## AgBiSb$_2$Te$_4$ in I4/mmm
r²SCAN+D3(BJ)-ATM results
E$_f$: -0.05 eV per atom

## Cs$_2$SrPb$_2$Se$_4$ in C2/m
MACE-MPA-0 (machine-learned potential) results
E$_f$: -1.11 eV per atom

## Hf$_3$TaRh$_2$ in P4/mmm
GGA-PBEsol results
E$_f$: -0.56 eV per atom

## ScGa$_3$Al$_3$N$_7$ in Cm
GGA-PBEsol results
E$_f$: -1.10 eV per atom

## Ga$_4$Al$_4$N$_7$As in Cm
MS-B86bl results
remark: doubtful: it includes the strain energy of another functional's geometry
E$_f$: -0.58 eV per atom

## K2CeCu2S4 in C2/m, monoclinic
GGA-PBEsol results
E$_f$: -1.21 eV per atom

## ZrTi$_2$N$_4$ in Cmcm
PET-OMat-S (machine-learned potential) results
E$_f$: -1.54 eV per atom

## VSn2TaTe2Se6 in Pm
PET-OMat-S (machine-learned potential) results
remark: doubtful: it includes the strain energy of another functional's geometry
E$_f$: -0.42 eV per atom

## CaMgLa4Se6 in P2/m
GGA-PBEsol results
E$_f$: -1.86 eV per atom

## ScZr4Ru5 in P4/mmm
HSE06 hybrid DFT results
remark: doubtful: it includes the strain energy of another functional's geometry
E$_f$: -0.90 eV per atom

## BeZn$_2$SSe$_2$ in Imm2
GGA-PBEsol results
E$_f$: -0.74 eV per atom

## VIr$_3$ in P6$_3$/mmc
GGA-PBEsol results
E$_f$: -0.51 eV per atom

## TaNb$_2$Si$_6$ in C222
WC results
remark: doubtful: it includes the strain energy of another functional's geometry
E$_f$: -0.61 eV per atom

## Ag$_4$Sn$_2$Se$_5$ in R$\bar{3}$m
SCAN+rVV10 results
remark: doubtful: it includes the strain energy of another functional's geometry
E$_f$: -0.11 eV per atom

## Y2PdPtAs2 in Pmc21
r2SCAN meta-GGA results
E$_f$: -1.34 eV per atom

## SrIn2SnO6 in R-3
r2SCAN meta-GGA results
E$_f$: -2.10 eV per atom

## TiHfZrTaSe$_8$ in P2/m
vdW-DF2 results
E$_f$: -1.13 eV per atom

## Ti$_2$MoGa$_2$ in P4/mbm
vdW-DF-cx results
remark: doubtful: it includes the strain energy of another functional's geometry
E$_f$: -0.35 eV per atom

## Nb$_2$Sn$_3$S$_6$Se$_4$ in Cm
r²SCAN+D3(BJ) results
E$_f$: -0.73 eV per atom

## β-zinc orthoarsenite
optB86b-vdW results
remark: doubtful: it includes the strain energy of another functional's geometry
E$_f$: -1.48 eV per atom

## Pd$_{13}$Te$_3$ in Fd$\bar{3}$m
optB88-vdW results
remark: doubtful: it includes the strain energy of another functional's geometry
E$_f$: -0.17 eV per atom

## Cd2 Mg1 S1 Se1 Te1 in C2/c, No. 15
DFT-LDA results
E$_f$: -0.68 eV per atom

## plutonium triiodide in Cmcm, 2D sheet, 1-layer
PET-OMat-S (machine-learned potential) results
remark: doubtful: it includes the strain energy of another functional's geometry
E$_f$: -1.28 eV per atom

## TiCo$_3$Al$_2$ in Cmmm
BEEF-vdW results
remark: doubtful: it includes the strain energy of another functional's geometry
E$_f$: -0.57 eV per atom

## Hf$_2$TiSe$_4$Te$_2$ in Cm, 2D sheet, 1-layer
MS-B86bl results
remark: doubtful: it includes the strain energy of another functional's geometry
E$_f$: -1.11 eV per atom

## Ni$_3$In in I4/mmm
BEEF-vdW results
remark: doubtful: it includes the strain energy of another functional's geometry
E$_f$: -0.03 eV per atom
measured: Ni3In (P63/mmc): formation enthalpy -46.93 kJ/mol (298.15 K, experimental value quoted from Schmid)

## BaPbCu$_4$O$_4$ in I$\bar{4}$m2
rSCAN results
remark: doubtful: it includes the strain energy of another functional's geometry
E$_f$: -1.13 eV per atom

## Ta$_2$TiO$_6$ in P4$_2$/mnm
MACE-MPA-0 (machine-learned potential) results
E$_f$: -2.94 eV per atom

## NiPt3O8 in P-3m1
BEEF-vdW results
remark: doubtful: it relaxed to a cell whose proportions differ from the given one's by over 8%
E$_f$: -0.51 eV per atom

## Cs$_2$AsP$_2$ in C2/m
AM05 results
E$_f$: -0.44 eV per atom

## NaAgF$_2$ in R$\bar{3}$m
DFT-LDA results
remark: doubtful: it includes the strain energy of another functional's geometry
E$_f$: -1.92 eV per atom

## Nb2CSTe in P3m1
HSE06+D3(BJ) results
remark: doubtful: it includes the strain energy of another functional's geometry
E$_f$: -0.89 eV per atom